Calculated properties

hexagonal CsBe3NiF9 (cesium beryllium nickel fluoride) (space group #188) by PBE+U → magnetization M 0.14 μB per atom
wurtzite BeO (space group P63mc), +3% uniaxial strain along [0001] by DFT-PBEsol → static dielectric constant 7.3 [lab value: unstrained BeO (P63mc): static permittivity = 7.35 (293 K, dielectric measurement at 2 MHz)]
hexagonal WP (tungsten phosphide) (space group #187) by DFT-PBEsol → volume 14.4 Å³ per atom [lab value: WP (Pnma): volume = 14.39 Å³/atom (diffraction)]
Ga4Al2P3As3 (space group Cm) by HSE06@PBE → calculated E_gap 1.71 eV
PbSi3C2Ge2 (space group P3m1) by DFT-PBE (remark: doubtful: it includes the strain energy of another functional's geometry) → E_f 0.24 eV per atom
gamma-tellurium dioxide (space group #19), +2.4% uniaxial strain along [100] by DFT-PBE → conduction-band effective mass 0.75 m_0
Pb2ZrTiO6 (space group P21/c) by DFT-PBEsol → reciprocal of the direction-averaged inverse hole effective mass 0.584 m_0
tetragonal Li3SeS2 (space group #123) by PET-OMat-S (machine-learned potential) → volume 16.1 Å³ per atom
rhombohedral CaZrSb2 (calcium zirconium antimonide) (space group #166), on the lattice of CaZrBi2 by TPSS → D(E) averaged from about 0.2 eV below to about 0.2 eV above E_F 0.247 states/eV per atom, Fermi velocity averaged over the Fermi surface 5.582 10⁵ m/s
CrSb2 (space group Pnn2) by revTPSS → D(E) averaged from about 0.4 eV below to about 0.4 eV above E_F 0.298 states/eV per atom, largest atomic spin magnetic moment 2.606 μB [lab value: CrSb2 (orthorhombic marcasite, Pnnm): ordered moment = 1.9 μB (for Cr, neutron diffraction)]
TiSiC2 (space group P3m1), +1% uniaxial strain along [0001], other dimensions held by DFT-PBEsol → softest optical mode frequency at q = 0 (negative if unstable) 197.6 1/cm
tetragonal Fe6PtNi intermetallic (space group #123), -0.5% uniaxial strain along [100] by DFT-PBE → magnetization M 2.17 μB per atom
monoclinic HfWV2Si4 (hafnium tungsten vanadium silicide) (space group #6) by PET-OMat-S (machine-learned potential) → bulk modulus B_0 177 GPa
Cd5Se2Te3 (space group I-4m2), at 1 GPa by hybrid DFT (HSE06) → calculated minimum direct band gap 1.323 eV
tetragonal NbWAl6 intermetallic (space group #123), at 12 GPa by DFT-PBEsol → D(E) averaged from about 0.2 eV below to about 0.2 eV above E_F 0.417 states/eV per atom
W4Se5Te3 (space group P3m1), -1.5% uniaxial strain along [1-100] by RPBE → reciprocal of the direction-averaged inverse hole effective mass 1.033 m_0
rhombohedral Li4Mg2PbSn intermetallic (space group #166), +1.5% uniaxial strain along [0001] by DFT-PBEsol → D(E) averaged from about 0.2 eV below to about 0.2 eV above E_F 0.234 states/eV per atom
trigonal InGaAs2 (indium gallium arsenide) (space group #156), -1.5% biaxial strain in the (0001) plane, other dimensions held by PET-OMat-S (machine-learned potential) (remark: without LO-TO splitting) → ω_max(Γ) 239 1/cm
tetragonal MgCd2Sn3O6 (magnesium cadmium tin oxide) (space group #99) by rev-vdW-DF2 → volume 17.8 Å³ per atom
MnPO3, 2D sheet by hybrid DFT (HSE06) (remark: not the ground state) → conduction band minimum below the vacuum level 3.77 eV
tetragonal Ba2CuTeSe6 (space group #87), at 1.5 GPa by DFT-PBEsol → volume 26.7 Å³ per atom
rhombohedral ScInAlGaO6 (space group #146), -1.5% biaxial strain in the (0001) plane by DFT-PBEsol → volume 10.4 Å³ per atom
fluorite-type AuGa2 by DFT-PBE → E_f -0.25 eV per atom
trigonal Pd3TeSe5 (space group #156) by optB88-vdW (remark: doubtful: it includes the strain energy of another functional's geometry) → E_f -0.24 eV per atom
cubic Cd3P2 (cadmium phosphide) (space group #224) by DFT (LDA) → calculated E_gap 0.00 eV [lab value: Cd3P2 (P42/nmc): band gap = 0.55 eV (bulk)]
trigonal MoWSSe3 (space group #156), -3% uniaxial strain along [0001] by GW (G₀W₀@PBE) (remark: doubtful) → calculated E_gap 1.10 eV
carobbiite (potassium fluoride), +3.6% biaxial strain in the (111) plane by MACE-MPA-0 (machine-learned potential) → strain energy 8.083 meV per atom, direction-averaged in-plane stress σ_ip (positive for tension) 1.736 GPa
rhombohedral InAlMgO4 (indium aluminum magnesium oxide) (space group #160), +4.5% shear strain between [11-20] and [0001] by DFT-PBE → strain energy 5.088 meV per atom, shear stress σ_s 3.135 GPa
Ti2Nb2Si3Ge (space group Pmm2) by PET-OMAD-S (machine-learned potential) → softest optical mode frequency at q = 0 (negative if unstable) 51.10 1/cm
rock-salt zinc oxide, -2% biaxial strain in the (110) plane by DFT-PBEsol → strain energy 8.146 meV per atom, direction-averaged in-plane stress σ_ip (positive for tension) -6.075 GPa
ZrHfSiGe (space group Pmm2) by BLYP (remark: doubtful: it includes the strain energy of another functional's geometry) → E_f -0.30 eV per atom
monoclinic CoZnS2 (cobalt zinc sulfide) (space group #8) by DFT-PBEsol → magnetization M 0.00 μB per atom